DFT results

| Compound | Symmetry | Case | Functional | Remark | Result | measured |
|---|---|---|---|---|---|---|
| HfPtSi | P-62m | - | r2SCAN meta-GGA | - | modulus of rigidity (Hill average) 86.10 GPa; E<sub>Hill</sub> 226.1 GPa; elastic tensor component C<sub>11</sub> 307.6 GPa; elastic tensor component C<sub>12</sub> 157.1 GPa; elastic tensor component C<sub>13</sub> 143.1 GPa; elastic tensor component C<sub>33</sub> 313.1 GPa | - |
| moganite (silicon(IV) oxide) | - | [100] axis strained uniaxially by -3% | SevenNet-0 (machine-learned potential) | - | V/N 13.5 A^3/atom | unstrained SiO2 (C2/c): volume = 12.67 Å³/atom (298 K, diffraction) |
| monoclinic FePtSb<sub>6</sub> | C2/m, no. 12 | - | PET-OMat-S (machine-learned potential) | - | compression modulus 85 GPa | - |
| rhombohedral BiAsSe<sub>2</sub>Te | R-3m, no. 166 | - | r2SCAN+D3(BJ) | - | V/N 27.4 A^3/atom | - |
| tetragonal Ti<sub>4</sub>W<sub>5</sub> | I4/mmm, no. 139 | - | r2SCAN meta-GGA | - | ρ 12.71 g/cm3; mean nearest-neighbor separation 2.714 Å; a 9.581 Å; lattice constant c 3.163 Å; mean Ti-site bond distance (CN = 14) 2.960 Å | - |
| orthorhombic Ta<sub>4</sub>VW | Pmma, no. 51 | - | r2SCAN meta-GGA | - | ρ 15.67 g/cm3; mean nearest-neighbor separation 2.764 Å; a 6.463 Å; b lattice parameter 3.229 Å; lattice constant c 9.736 Å | - |
| orthorhombic Rh<sub>3</sub>Co<sub>2</sub> | Cmmm, no. 65 | - | DFT-LDA | - | total magnetic moment per atom 0.78 μ_B/atom | - |
| NpBr3 | P63/m | +2.4% biaxial strain in the (0001) plane | GGA-PBEsol | without LO-TO splitting | highest phonon wavenumber at q = 0 (without LO–TO splitting) 150 cm-1 | - |
| trigonal ordered Ba<sub>0.5</sub>Sr<sub>0.5</sub>Mn<sub>2</sub>O<sub>4</sub> | P-31m, no. 162 | - | PET-OMat-S (machine-learned potential) | - | V/N 15.8 A^3/atom | - |
| monoclinic La<sub>2</sub>RhPdB<sub>2</sub>N<sub>2</sub> | C2, no. 5 | - | GGA-PBEsol | doubtful: it relaxed to a cell whose proportions differ from the given one's by over 8% | V/N 13.9 A^3/atom | - |
| rhombohedral Ni<sub>3</sub>In<sub>2</sub>Se<sub>2</sub> | R-3m, no. 166 | -1% isotropic strain within the (0001) plane | MACE-MPA-0 (machine-learned potential) | - | V/N 17.6 A^3/atom | - |
| monoclinic magnesium metasilicate | P2<sub>1</sub>/c, no. 14 | +3% isotropic strain within the (100) plane | GGA-PBEsol | - | effective mass of electrons 0.42 m₀ | - |
| tetragonal BaBiSe<sub>2</sub>F | P4/nmm, no. 129 | [110] axis strained uniaxially by +1% | GW (G0W0 from r2SCAN) | - | theoretical E<sub>g</sub>^dir 1.131 eV | - |
| cubic Laves phase HoAl<sub>2</sub> | - | [001] axis strained uniaxially by +3.6% | GGA-PBEsol | not the ground state | near-Fermi-level density of states (DOS, window half-width ≈ 0.2 eV) 1.713 states/eV per atom; spin polarization around the Fermi energy -61.39 %; largest local magnetic moment (spin contribution) 3.570 Bohr magnetons; E<sub>strain</sub> -115.4 meV/atom; σ (uniaxial, tension positive) 3.807 GPa | unstrained HoAl2 (Fd-3m): ordered moment = 8.6 μB (for Ho, polarized neutron diffraction) |
| tetragonal ScPt<sub>5</sub>In<sub>2</sub> | I4/mmm, no. 139 | +1.5% isotropic strain within the (001) plane | PET-OMAD-S (machine-learned potential) | - | V/N 16.5 A^3/atom | - |
| CaCoS2O8 | C2/m | spins 120° spiral | HSE06 hybrid DFT | - | theoretical band gap 4.95 eV | - |